Formula	Symmetry	Case	Method	Remark	Result	measured
HfZrS3Se	C2/m	-	HSEsol	-	theoretical E_g (direct) 1.518 eV; harmonic mean of the directional hole effective masses 0.446 m_e	-
Sr2HfPbO6(0 1 0)	P2_1/c	5.9 Å film	r2SCAN	-	theoretical E_g (direct) 2.398 eV	-
Y2AuP2O(1 1 0)	C2/m	7.7 Å film	SG4	-	theoretical E_g (direct) 0.566 eV	-
CsGeBiBr6(11-20)	P312	3.6 Å film	HSE12s	-	theoretical E_g (direct) 3.238 eV	-
In2Ga6Se7S	Cm	-	HISS	-	theoretical E_g (direct) 2.120 eV	-
zirconium titanate(0 0 1)	P2_1	5.1 Å film	r2SCAN	-	theoretical E_g (direct) 3.167 eV	bulk ZrTiO4 (alloy, Pbcn): band gap 3.65 eV (diffuse reflectance at room temperature)
Ge2STe(0 1 0)	P2_1/m	4.0 Å film	HISS	-	theoretical E_g (direct) 1.195 eV	-
Cs2CaClI3	Immm	-	mBEEF	-	theoretical E_g (direct) 5.066 eV	-
CaAlAsO(11-20)	P6_3mc	5.8 Å film	r2SCAN+D3(BJ)	-	theoretical E_g (direct) 2.022 eV	-
KNaZnSe2	C2/c	-	HSE12s	-	theoretical E_g (direct) 2.861 eV	-
Cu2InAlSe4	I-42m	-	HSE12	-	theoretical E_g (direct) 1.554 eV	-
AgOF(0 1 0)	C2/m	7.2 Å film	HSE06	doubtful	theoretical E_g (direct) 0.762 eV	-
RaPbTeO6(11-20)	P312	8.3 Å film	r2SCAN	-	theoretical E_g (direct) 1.849 eV	-
ScTeI	P3m1	-	HSE06+D3(BJ)	-	theoretical E_g (direct) 2.691 eV	-
MgZnSe2	Pmc21	-	r2SCAN	-	theoretical E_g (direct) 2.506 eV	-
NaCdSbS3(0 0 1)	C2/c	16.5 Å film	LAK	-	theoretical E_g (direct) 2.676 eV	-
RbCaCO3F	P-6m2	(11-20) surface, 7.7 Å film	HSE06	-	theoretical E_g (direct) 5.222 eV	-
PbCd2Se3	C2/c	(010) surface, 12.3 Å film	LDA	-	theoretical E_g (direct) 0.997 eV	-
wurtzite AlAs	P63mc	(11-20) surface, 18.0 Å film	PBEsol	-	theoretical E_g (direct) 1.521 eV	bulk AlAs (F-43m): smallest direct gap 3.0 eV (298 K)
Cs2PaF7(0 0 1)	C2/c	13.9 Å film	HISS	-	theoretical E_g (direct) 7.413 eV	-
In2Ga4Te5Se	Cm	-	LDA	-	theoretical E_g (direct) 0.681 eV	-
GaAl4P4As(0 1 0)	Cm	7.8 Å film	r2SCAN	-	theoretical E_g (direct) 1.821 eV	-
IrAsTe(0 0 1)	P2_13	9.2 Å film	r2SCAN+rVV10	-	theoretical E_g (direct) 0.463 eV	-
BeHgZnS3(1 0 0)	Imm2	3.7 Å film	PBEsol	-	theoretical E_g (direct) 1.843 eV	-
Hf2TiS4Se2	C2/m	-	GW (G₀W₀@r2SCAN)	-	theoretical E_g (direct) 1.384 eV	-
Sn2S3Se	C2/m	freestanding sheet, 1 layer	HSE06+D3	-	theoretical E_g (direct) 2.072 eV	-
NaTlO2	I4_1/amd	-	GAM	-	theoretical E_g (direct) 1.427 eV	-
Ca3Cu2O5(0 1 0)	Immm	7.6 Å film	HSE06	-	theoretical E_g (direct) 0.665 eV	-
LaOH(11-20)	R-3m	10.0 Å film	HSE06	-	theoretical E_g (direct) 3.769 eV	-
RbMgSbBr6(11-20)	P312	7.1 Å film	HSE06	-	theoretical E_g (direct) 4.206 eV	-
Ge2Si(10-10)	P-3m1	10.3 Å film, hydrogen-capped	r2SCAN	-	theoretical E_g (direct) 1.346 eV	-
Cs2TeCl4Br2	I4/mmm	(101) surface, 12.2 Å film	N12-SX	-	theoretical E_g (direct) 3.337 eV	-